First-principles data

According to PBEsol, Ni4B3 [C2/c] has a density of electronic states g(E) within roughly 0.4 eV on either side of the Fermi level of 0.431 states/eV per atom. At the PBE+D4 level, B1 CsBr (-4.5% (001) biaxial strain) shows a mean atomic volume of 44.8 Å^3/atom. Experiment gives Sb (Pm-3m) a volume of 31.55 Å³/atom (diffraction). At the rSCAN level, Sb [Pm-3m] shows a mean atomic volume of 29.4 Å^3/atom. According to PBE, hexagonal Ti3B2Si [P63/mmc, no. 194] has a mean atomic volume of 13.2 Å^3/atom.